Calculated properties

Formula  Symmetry  Case  expt.  Functional  Remark  Result
KLaNbRuO6  F-43m  -3% uniaxial strain along [111]  -  SevenNet-l3i5 (machine-learned potential)  -  strain energy per atom 3.263 meV per atom; uniaxial stress (+ tensile, − compressive) -4.588 GPa
wurtzite ZnTe  -  uniaxial strain ε = -1% along [0001]  -  PET-OMat-S+D3(BJ) (machine-learned potential)  -  strain energy per atom 0.800 meV per atom; uniaxial stress (+ tensile, − compressive) -0.919 GPa
rhombohedral NbLiO3  R3c, rhombohedral  at a pressure of 6 GPa  NbLiO3 (R-3) at ambient pressure: highest zone-centre phonon 738 cm⁻¹ (powder, Raman scattering)  DFT-PBEsol  without LO-TO splitting  highest-frequency Γ mode without LO–TO splitting 894 1/cm
LaThW2B8  Amm2  +1.5% biaxial strain in the (001) plane  -  SevenNet-0 (machine-learned potential)  -  strain energy per atom 4.063 meV per atom; average in-plane stress (tensile positive) 3.673 GPa
ZrSi2O6  C222, orthorhombic  uniaxial strain ε = -2% along [010]  -  DFT-PBEsol  -  atomic volume 17.1 Å3/atom
SnRb2O2  P212121, orthorhombic  biaxial ε∥ = -0.5%, (001) plane  -  PBE0@PBE  -  computed min. direct gap 3.805 eV
CSi9  I-4m2, tetragonal  -  -  PW91  -  formation energy per atom 0.16 eV/atom
CuCrS2  R-3m  -3% uniaxial strain along [0001]  unstrained CuCrS2 (R3m): ordered moment 2.37 μB (for Cr, by neutron diffraction)  TPSS  -  directional harmonic mean hole mass ⟨1/mh*⟩⁻¹ 0.527 m_e; max. atomic spin moment ms 2.879 μ_B
Sn2ZrS6  -  atomically thin sheet, ε_biax = +0.5% in plane  -  DFT-PBE  -  computed Eg 0.92 eV
ZnCoO3  R-3, rhombohedral  -  -  DFT-r2SCAN  -  total magnetic moment per atom 0.20 μB per atom
Al4ZnAg2Pd  Amm2, orthorhombic  -  -  DFT-PBEsol  -  maximum distance from Ag to its first-shell neighbors 2.996 Å
ScYSi2O7  C2, monoclinic  biaxial ε∥ = +1.5%, (001) plane  -  DFT-PBE  doubtful  directional harmonic mean hole mass ⟨1/mh*⟩⁻¹ 2.286 m_e
ZnMgO2  P3m1, trigonal  biaxial ε∥ = +1.5%, (0001) plane  -  DFT-r2SCAN  doubtful: it includes the strain energy of another functional's geometry  strain energy per atom 8.686 meV per atom
Ca2Sr2As2O  Cmm2, orthorhombic  biaxial ε∥ = -2%, (100) plane  -  DFT-r2SCAN  -  electron effective mass m* 0.29 m_e
Ni2CoMnB2  Fmm2, orthorhombic  -  -  rVV10  -  total magnetic moment per atom 0.45 μB per atom
2H-MoTe2  P63/mmc, hexagonal  biaxial ε∥ = -1%, (0001) plane  unstrained MoTe2 (P63/mmc): volume 24.96 Å³/atom (diffraction)  rev-vdW-DF2  -  atomic volume 25.0 Å3/atom
pyrochlore Hf2Y2O7  Fd-3m, cubic  -  -  DFT-HSE06  -  computed min. direct gap 4.955 eV
PdCo3  Pmm2, orthorhombic  -  -  DFT (LDA)  -  total magnetic moment per atom 1.30 μB per atom
CuAl2-type Mo2B  -  biaxial ε∥ = -1%, (001) plane  unstrained Mo2B (I4/mcm): volume 12.15 Å³/atom (diffraction)  DFT-PBEsol  -  atomic volume 11.8 Å3/atom
Ti2SrBaO6  Imm2, orthorhombic  -  -  DFT-PBE  -  a-axis lattice constant 5.694 Å; cell length b 7.924 Å; unit-cell edge length c 5.732 Å; density 5.351 g/cc; average nearest-neighbour interatomic distance 2.061 Å
Hg2SeTe  R3m, rhombohedral  at a pressure of 6 GPa  -  PBE+D3  -  computed Eg 0.00 eV
GaInAsSb  P3m1, trigonal  applied [0001]–[1-100] shear of +4.5%  -  DFT (LDA)  doubtful: the gap is so narrow that the bands may be crossed or inverted  computed Eg 0.04 eV
SnInAgCu  P3m1, trigonal  biaxial ε∥ = +2%, (10-10) plane  -  DFT-PBEsol  -  atomic volume 21.1 Å3/atom
Ga2PSb  P3m1, trigonal  using the In2PSb cell parameters  -  DFT-PBE  -  average nearest-neighbour interatomic distance 2.634 Å; average of the 4 shortest interatomic distances from the Ga site 2.731 Å
BiLiS3  R-3c, rhombohedral  -  -  r2SCAN+D4  -  density of states N(E) averaged over approximately EF ± 0.2 eV 0.696 states/eV per atom
wurtzite CdS  P63mc, hexagonal  -  band gap 2.45 eV (wurtzite)  TASK  -  computed min. direct gap 2.668 eV
Y2In3N5  R-3m  -  -  DFT-PBEsol  -  atomic volume 13.2 Å3/atom
Nb3CoS6  P6322, hexagonal  biaxial ε∥ = +3%, (0001) plane  -  TPSS  -  density of states N(E) averaged over approximately EF ± 0.4 eV 0.494 states/eV per atom
MoN  C2/m, monoclinic  -  -  rev-vdW-DF2  doubtful: the average over energy may be far from the value at the Fermi level itself, and can even change the other way  density of states N(E) averaged over approximately EF ± 0.2 eV 0.492 states/eV per atom
Cr2NiFe3O8  C2/m, monoclinic  -  -  PBE+U  -  a-axis lattice constant 10.45 Å; cell length b 5.971 Å; unit-cell edge length c 10.46 Å; lattice angle β of the conventional cell 110.0 deg
CoZn  P-6m2  +2.25% biaxial strain in the (0001) plane, other dimensions held  -  DFT-PBEsol  -  average nearest-neighbour interatomic distance 2.546 Å; shortest Co–X distance (X in the first shell) 2.546 Å; maximum distance from Co to its first-shell neighbors 2.615 Å
AlB3N4  Imm2, orthorhombic  at a pressure of 1.5 GPa  -  HSE06@PBE  -  computed Eg 3.80 eV